According to r²SCAN+rVV10, La2BiTe (R-3m) has a transparency bandwidth above the lowest plasmon energy of 0.19 eV, a width of the hyperbolic energy window of 0.00 eV, a chroma in the L*a*b* color space of 4, a lightness index L* of 63, a redness (a*) of -1 and a color coordinate b* of -4.
According to isotropic Eliashberg theory in r²SCAN, LaYMg4 (F-43m) has a T_c (iso. Eliashberg, r2SCAN) of 3.4 K.
At the AMSET without the carriers' screening of phonons (r²SCAN's bands fitted to HSE06's, with spin-orbit coupling) level, chalcopyrite CuGaTe2 (I-42d) (temperature: 600, bands: hse06, carriers: holes, doping: 19) shows a S (AMSET, p = 10¹⁹ cm⁻³, T = 600 K) of 346 μV K⁻¹, an AMSET-calculated p-type power factor maximized over carrier concentration at 600 K of 29.3 μW/(cm K²), a (S²σ)_max for hole doping along the highest-PF axis (AMSET, T = 600 K) of 30.2 μW/(cm K²), a p-type power factor anisotropy at 600 K (AMSET, best-axis peak over worst-axis value at the same doping) of 1.1 and a dimensionless figure of merit at 600 K, optimized over hole concentration, for an assumed phonon thermal conductivity of 0.97.
At the Boltzmann equation in PET-MAD, on a structure that the potential relaxed and DFT didn't level, α-bismuth oxide (temperature: 300, grain: 20) shows a MLIP-BTE ⟨κ_lat⟩ at 300 K of 1.76 W/(m K), a BTE-calculated κ_latt in the direction of easiest heat flow at 300 K (ML interatomic potential) of 2.16 W/(m K), a Boltzmann-transport lattice thermal conductivity κ_l along the poorest-conducting direction at 300 K from a machine-learned force field of 1.40 W/(m K), a κ_ph anisotropy ratio (max/min, 300 K, MLFF + BTE) of 1.54, a mean lattice contribution to the thermal conductivity at 300 K with all elements monoisotopic (Boltzmann equation, machine-learnt potential) of 1.76 W/(m K) and a phonon ⟨Γ/ω⟩ at 300 K (MLIP, BTE) of 4.62 %.
At the HSE level, erbium orthoborate (ErBO3) (C2/c) shows an atomic volume of 10.6 Å3/atom. When it is measured, the volume is 10.79 Å³/atom (293 K, diffraction).
At the HSE level, Ca3Nb2O8 (I41/a) shows a calculated band-gap energy of 5.21 eV.
According to r²SCAN+rVV10, AgZn2AlSe4 (I-42m) has a calculated direct gap E_g^dir of 1.66 eV.
At the HSE06 with spin-orbit coupling level, Sr3CaN2Cl2 (Cm) shows a valley splitting at the valence band maximum (HSE06) of 0.000 meV, a Rashba-like share of the spin pattern at the bottom of the conduction band (HSE06 hybrid functional) of 0.00 % and a HSE06 Rashba fraction of the VBM spin texture of 0.00 %.
According to HSE, CuCd2GaS4 (Cm) has a calculated band-gap energy of 1.27 eV.
According to r²SCAN+U, CsCrV2O7 (P2/c) has an atomic volume of 13.3 Å3/atom.
According to r²SCAN+U, Ag2CuRuO4 (P2/m) has a ΔE_f of -0.76 eV per atom.
At the HSE06+D3 level, AgInSnSe4 (I-4) shows a net spin moment of 0.00 μ_B/atom.
According to MPB, on r²SCAN with the gap of HSE06, La2ZnO4 (Pnma) has a smallest distance between the centers of two waveguides for 532 nm light of 1042 nm.
At the r²SCAN+rVV10 level, the (112) surface of HgC4F6 (P-1) shows a surface energy per unit area of 0.14 J/m2.
According to r²SCAN, a (111)-oriented BaCu3Se3 surface (Pm-3n) has a surface energy per unit area of 0.32 J/m2.
At the HSE level, Lu2ZrO5 (C2/m) (temperature: 300) shows a phonon thermal conductivity in the direction of highest conductivity at 300 K from HSE06 Boltzmann transport calculations of 4.15 W/(m K), a κ_L,avg (300 K, isotopically pure, BTE, HSE06) of 3.64 W/(m K), a proportion of heat-carrying phonon scattering due to 4-phonon interactions at 300 K (Peierls-Boltzmann equation, HSE06 hybrid functional) of 9.0 %, a phonon MFP at 50% of cumulative κ_L at 300 K from the HSE06 Boltzmann transport equation of 19.9 nm, an a-axis lattice thermal conductivity at 300 K (BTE, HSE06) of 3.41 W/(m K) and a lattice thermal conductivity along the b axis at 300 K from the Boltzmann transport equation with HSE06 of 4.15 W/(m K).
At the r²SCAN level, CuAu-ordered In0.5Al0.5As (P-4m2) shows an incompressibility of 66 GPa.
According to r²SCAN, Hf4C3O (R-3m) has a theoretical density of 12.83 g/cm3, an energy above the lowest-energy combination of other phases of 68 meV/atom, a cohesive energy of 7.89 eV per atom and a Fermi-level density of states of 0.29 per eV per atom.
At the r²SCAN+rVV10 level, Nb2PdS6 (C2/m) shows a ΔE_f of -0.97 eV per atom.
According to r²SCAN, SrPtGe (Pnma) has a shear modulus of 29 GPa and an E of 79 GPa.
According to r²SCAN, delafossite AuAlO2 (R-3m) has an atomic volume of 11.1 Å3/atom.
According to r²SCAN, a (110)-oriented HoCoSi2 surface (Cmcm) (no spin) has a surface energy per unit area of 1.68 J/m2.
According to Boltzmann equation in r²SCAN, wollastonite-1A (calcium metasilicate) has a r2SCAN BTE coherent share of κ_lat at 300 K of 13.11 %, a maximum-to-minimum directional phonon thermal conductivity ratio at 300 K from the r²SCAN functional of 1.67, a lowest directional κ_L at 300 K (r2SCAN) of 3.43 W/(m K), a mean phonon Γ/ω (r2SCAN, 300 K) of 2.0 % and a directionally averaged lattice thermal conductivity κ_L at 300 K from the r2SCAN phonon BTE of 4.62 W/(m K). Measurements on it find a thermal conductivity of 2.6 W/(m K) (wollastonite, ceramic).
At the r²SCAN level, beta-Li3TaO4 (C2/c) shows an incompressibility of 102 GPa.